Computed values

HgZn₃Te₄ (space group No. 38) was studied in GGA-PBEsol, where its unit cell dimension a equals 4.369 Å, its unit-cell edge length b equals 8.742 Å, its unit-cell edge length c equals 12.37 Å, its D_calc equals 6.378 g cm⁻³, its average nearest-neighbor distance ⟨d_NN⟩ equals 2.652 Å and its minimum first-shell distance around Hg equals 2.774 Å. brizziite (NaSbO₃) (biaxial ε_∥ = -0.5%, (0001) plane) was studied in GGA-PBEsol, where its unit cell dimension a equals 5.308 Å, its unit-cell edge length c equals 16.07 Å, its D_calc equals 4.897 g cm⁻³, its average nearest-neighbor distance ⟨d_NN⟩ equals 2.058 Å, its minimum first-shell distance around Sb equals 1.995 Å and its maximum first-shell Sb–neighbour separation r_max equals 2.025 Å. Experiment gives unstrained NaSbO3 (E2_2 (ilmenite type), R-3) a = 5.33, c = 15.98 Å. Experiment gives unstrained NaSbO3 (R-3) a density of 4.8 g/cm³ (powder, commercial grade, about 95% pure). Pb2Si4C3Ge3 (space group P3m1) was studied in rev-vdW-DF2, where its unit cell dimension a equals 3.419 Å, its unit-cell edge length c equals 21.35 Å, its D_calc equals 5.998 g cm⁻³, its average nearest-neighbor distance ⟨d_NN⟩ equals 2.152 Å, its minimum first-shell distance around Ge equals 2.296 Å and its maximum first-shell Ge–neighbour separation r_max equals 2.800 Å. Within PBE+U, Mn₂TaNbO₇ (space group No. 36) is found to have a unit cell dimension a of 3.799 Å, a unit-cell edge length b of 26.86 Å and a unit-cell edge length c of 5.528 Å. ErHo₂Mn₄Sn₄ (space group No. 71) was studied in GGA-PBE, where its unit cell dimension a equals 4.463 Å, its unit-cell edge length b equals 7.332 Å and its unit-cell edge length c equals 14.54 Å. CuC₂N₂S₂ (space group No. 2) was studied in PBE+D3(BJ), where its unit cell dimension a equals 3.819 Å, its unit-cell edge length b equals 5.530 Å, its unit-cell edge length c equals 5.987 Å, its D_calc equals 2.545 g cm⁻³ and its average nearest-neighbor distance ⟨d_NN⟩ equals 1.408 Å. Experiment gives it a = 3.916, b = 5.656, c = 6.068 Å (triclinic chain structure, 295 K, synchrotron powder XRD, on the paper's own axes) and a density of 2.356 g/cm³. Within PBE+U, Na₅V₂O₆ (space group No. 162) is found to have a unit cell dimension a of 5.567 Å and a unit-cell edge length c of 6.414 Å. antiperovskite Sc₃InN was studied in LDA, where its unit cell dimension a equals 4.368 Å, its D_calc equals 5.253 g cm⁻³ and its average nearest-neighbor distance ⟨d_NN⟩ equals 2.365 Å. In the lab, Sc3InN (Pm-3m) shows a = 4.448 Å (diffraction).